{"formula": "B4AsP3", "sg": "P-43m", "xc": "PBEsol", "remark": "doubtful", "static relative permittivity": 9.7}
{"formula": "rock-salt calcia", "case": "[110] axis strained uniaxially by +1.6%", "experiment": "unstrained CaO (Fm-3m): static permittivity = 11.8 (ceramic, at 1 MHz)", "xc": "PBEsol", "static relative permittivity": 15.9}
{"formula": "SrPbF6", "sg": "R-3", "xc": "PBEsol", "static relative permittivity": 5.3}
{"formula": "monoclinic yttrium oxide fluoride (YOF)", "sg": "P21/c, no. 14", "xc": "PBEsol", "static relative permittivity": 10.4}
{"formula": "trigonal ZrGe2O6", "sg": "P-31m, no. 162", "xc": "r²SCAN+D3(BJ)", "static relative permittivity": 19.9}
{"formula": "Mg2AgAlSe4", "sg": "I-42m", "xc": "r²SCAN", "static relative permittivity": 7.4}
{"formula": "CaFe2O4-type strontium indium oxide", "case": "[001] axis strained uniaxially by +2.4%", "experiment": "unstrained SrIn2O4 (Pnma): static permittivity = 12.3 (polycrystal, 96.5% dense, microwave dielectric measurement)", "xc": "PBEsol", "static relative permittivity": 14.7}
{"formula": "orthorhombic Si2CN4", "sg": "Aea2, no. 41", "case": "(001) in-plane biaxial strain of +0.5%", "xc": "r²SCAN", "static relative permittivity": 6.3}
{"formula": "rhombohedral MgSnBr6", "sg": "R-3, no. 148", "case": "(0001) in-plane biaxial strain of +3%", "xc": "r²SCAN", "static relative permittivity": 12.0}
{"formula": "tetragonal TiSnS4", "sg": "I-4, no. 82", "xc": "PBEsol", "remark": "doubtful", "static relative permittivity": 12.4}
{"formula": "trigonal potassium hexafluorostannate(IV) (K2SnF6)", "sg": "P-31m, no. 162", "xc": "r²SCAN+D3(BJ)-ATM", "static relative permittivity": 4.7}
{"formula": "Li2O", "sg": "P42/mnm", "experiment": "Li2O (Fm-3m): static permittivity = 6 (at 7-15 GHz, before irradiation, microwave cavity perturbation)", "xc": "r²SCAN+D3(BJ)-ATM", "static relative permittivity": 7.2}
{"formula": "Mg4SiGe3N8", "sg": "P1", "xc": "r²SCAN", "static relative permittivity": 8.6}
{"formula": "tetragonal CaMgF4", "sg": "I41/a, no. 88", "xc": "r²SCAN", "static relative permittivity": 17.7}
{"formula": "orthorhombic BaYCuSe3", "sg": "Cmcm, no. 63", "case": "(001) in-plane biaxial strain of -2%", "xc": "r²SCAN", "static relative permittivity": 14.3}
{"formula": "BaCaOsO6", "sg": "P3", "xc": "PBEsol", "remark": "doubtful", "static relative permittivity": 25.9}
{"formula": "orthorhombic dicalcium stannate (Ca2SnO4)", "sg": "Pbam, no. 55", "xc": "r²SCAN", "static relative permittivity": 11.7}
{"formula": "Ca2LaTaO6", "sg": "R-3", "experiment": "Ca(La0.5Ta0.5)O3 (alloy, perovskite, P21/c): static permittivity = 23 (ceramic, microwave frequency)", "xc": "PBEsol", "static relative permittivity": 29.1}
{"formula": "B-tantalum(V) oxide", "case": "at 6 GPa", "experiment": "Ta2O5 (phase not stated) at ambient pressure: static permittivity = 25 (298 K, approximate)", "xc": "PBEsol", "static relative permittivity": 31.3}
{"formula": "rhombohedral PbGe3Si2N8", "sg": "R-3m, no. 166", "xc": "PBEsol", "remark": "doubtful", "static relative permittivity": 18.4}
{"formula": "tetragonal Hg2SiS4", "sg": "I-42m, no. 121", "xc": "PBEsol", "static relative permittivity": 16.1}
{"formula": "tetragonal MgCdSi2P4", "sg": "I-4, no. 82", "xc": "r²SCAN", "static relative permittivity": 11.0}
{"formula": "KMg4Sb3", "sg": "P4/mmm", "xc": "PBEsol", "remark": "doubtful", "static relative permittivity": 18.7}
{"formula": "BaSrZrPdO6", "sg": "F-43m", "xc": "PBEsol", "remark": "doubtful: two programs disagree under PBEsol", "static relative permittivity": 30.7}